DFT results

Task: estimate the PBEsol result for gamma-N5P3 (biaxial ε_∥ = +2.4%, (001) plane).
Answer: volume 9.7 Å³ per atom
In the lab, unstrained N5P3 (Imm2) shows a volume of 9.25 Å³/atom (diffraction).

Task: estimate the MACE-MPA-0 (machine-learned potential) result for NbOTe (Cmmm).
Answer: volume 18.9 Å³ per atom

Task: estimate the SCAN result for tetragonal AsIn2N (P-4m2, No. 115).
Answer: volume 21.2 Å³ per atom

Q: What does GFN1-xTB (tight binding) give for monoclinic ordered Ge0.75Si0.25 (P2/m, No. 10)?
A: The volume is 23.7 Å³ per atom.

Q: What does LDA give for hexagonal ordered MoS1.5Te0.5 (P-6m2, No. 187) (P3m1 ordered phase, 12% dissimilar pairs)?
A: The volume is 18.7 Å³ per atom.

Q: What does Stillinger-Weber (force field) give for rhombohedral ordered CdS0.75Se0.25 (R3m, No. 160) (biaxial ε_∥ = -1%, (0001) plane)?
A: The volume is 25.1 Å³ per atom.

Q: What does PBE give for rhombohedral potassium platinum palladium fluoride (K4PtPdF12) (R-3m, No. 166)?
A: The volume is 16.9 Å³ per atom.

Task: estimate the PBEsol result for In3NAs2 (P3m1).
Answer: volume 23.6 Å³ per atom